First-principles data

| crystal | space group | case | experiment | method | result |
|---|---|---|---|---|---|
| Mo2S3Te | P3m1 | - | - | HSE06 | calculated smallest direct gap 1.148 eV |
| Cu2LiP2 | I4/mmm | [001] axis strained uniaxially by +2.4% | unstrained Cu2LiP2 (I4/mmm): volume 14.43 Å³/atom (diffraction) | LDA | volume 13.7 Å³ per atom |
| PbMgO2 | - | sheet, strained +3% along both in-plane axes | - | PBE0@PBE | calculated band gap 4.33 eV |
| Mg2SnSiAs4 | C2 | - | - | MACE-MPA-0 (machine-learned potential) | shear modulus (Hill average) 20.56 GPa; Young's modulus (Hill average) 55.49 GPa; Poisson's ratio (Hill average) 0.350; longitudinal speed of sound in a polycrystal 4.753 km/s; transverse speed of sound in a polycrystal 2.286 km/s; elastic Debye temperature 257.9 K |